With DFT (PBEsol), we obtain for hexagonal Re (rhenium) [P6_3/mmc, #194] (+2% axial strain in the [0001] direction) a volume of 15 Å³/atom. Calculations on triclinic CdHgTe2 [P1, #1] with PET-MAD-S 1.6 (machine-learned potential) yield a volume of 32 Å³/atom. Calculations on MnSe [P63mc] with r2SCAN meta-GGA (remark: not the ground state) yield a volume of 26 Å³/atom. Experiment gives it a volume of 24.70 Å³/atom (diffraction). Calculations on monoclinic NbO8Ti3 [P2/m, #10] ((010) plane strained biaxially by +1%) with DFT (PBE) yield a volume of 11 Å³/atom. Calculations on TaMoC2 [R-3m] with SevenNet-l3i5 (machine-learned potential) yield a volume of 11 Å³/atom. With PET-OMat-S (machine-learned potential), we obtain for HfSe2 [I-42d] a volume of 35 Å³/atom. With vdW-DF-cx, we obtain for hexagonal CGeSi2 [P-6m2, #187] a volume of 20 Å³/atom. Calculations on tetragonal BiGe2KP4 [I-4, #82] with DFT (PBE) yield a volume of 25 Å³/atom. Calculations on rutile hafnium(IV) oxide [P4_2/mnm, #136] (-1% axial strain in the [100] direction) with DFT (PBEsol) yield a volume of 12 Å³/atom. Experimentally, unstrained HfO2 (P21/c) has a volume of 11.53 Å³/atom (diffraction). With r2SCAN meta-GGA, we obtain for monoclinic GeO6SiTi [P2, #3] (-2% axial strain in the [010] direction) a volume of 17 Å³/atom. Calculations on monoclinic IrSi8Ti4W3 [Pm, #6] (at 8 GPa) with DFT-LDA yield a volume of 13 Å³/atom. With PET-OMat-S (machine-learned potential), we obtain for orthorhombic CoMgO2 [Pmc2_1, #26] ((001) plane strained biaxially by -1.5%) a volume of 12 Å³/atom. With PET-OMAD-S (machine-learned potential), we obtain for Ge3As4 [P63/m] a volume of 26 Å³/atom. Calculations on monoclinic HfO8Ti2W [Cm, #8] with PET-MAD-S 1.6 (machine-learned potential) yield a volume of 13 Å³/atom. With DFT (PBE), we obtain for triclinic GeSi [P1, #1] (at 10 GPa) a volume of 18 Å³/atom. With PET-MAD-S 1.6 (machine-learned potential), we obtain for cubic PbZrO3 (lead(II) zirconate) [Pm-3m, #221] (at 5 GPa) a volume of 14 Å³/atom. Experimentally, PbZrO3 (Pbam) at ambient pressure has a volume of 14.27 Å³/atom (100 K, diffraction).